Simulation summary

Compound, Symmetry, Case, Functional, Remark, Result, experimental value
RuIr₂O₇, Immm, -, r²SCAN+rVV10, the magnetic order is undecided, largest atomic moment 0.25 μB; magnetisation 0.00 T; size of the spin polarisation at Fermi level 0.00 %; lead of parallel spins over the best other order -1 meV per magnetic atom, -
Ba₂LaWO₆, P2₁/c, -, r²SCAN+U, -, theoretical least direct gap 1.11 eV, -
Li₂Mn₂GaTe₅(010), P2₁, -, r²SCAN, -, surface energy 0.28 J/m2, -
Mo₈O₂₁, C2, -, r²SCAN+U, -, largest atomic moment 0.92 μB; magnetisation 0.00 T; lead of parallel spins over the best other order -4 meV per magnetic atom, -
V₂P, Amm2, -, r²SCAN, -, formation energy -0.86 eV/atom, -
NiV₂O₆, P2₁/c, -, r²SCAN+U, -, volume 10.4 Å³/atom, NiV2O6 (P-1): volume = 10.88 Å³/atom (diffraction)
Sc₄Co₃B₄, P6/mmm, -, r²SCAN, -, density 4.81 g/cm³; energy above competing phases 109 meV/atom; cohesive energy 5.52 eV/atom; states at Fermi level 0.43 per eV per atom, -
Zr₃Nb₂Sn₂Si, Fmm2, -, the RPA on formation and cohesion (on r²SCAN's orbitals), from hcp Zr and white Sn, formation energy by the RPA -0.63 eV per atom, -
CaCoO₂, P6₃mc, -, r²SCAN+U, -, net magnetic moment 0.00 μB/atom, -
CaF₂, P4/nmm, -, r²SCAN, -, density 3.40 g/cm³; energy above competing phases 98 meV/atom; cohesive energy 5.43 eV/atom, "CaF2 (Fm-3m): cohesive energy = 1548 kJ/mol, or 5.348 eV per atom; CaF2 (fluorite, Fm-3m): density = 3.2 g/cm³"
AlWO₄, C2/m, -, HSE, -, theoretical least direct gap 2.39 eV, -
CuScAlO4, P2/c, -, r²SCAN, -, formation energy -2.74 eV/atom, -
LaTi₃O₆, P2₁/c, -, r²SCAN+U, -, net magnetic moment 0.00 μB/atom, -
MgCN2, Cmcm, no spin, r²SCAN+rVV10, -, volume 12.2 Å³/atom, -
Ba₃SrCu₂Se₄, P1, -, r²SCAN, -, formation energy -1.85 eV/atom, -
CaCuMgVSe₄, R3m, -, r²SCAN, the magnetic order is undecided, net magnetic moment 0.27 μB/atom, -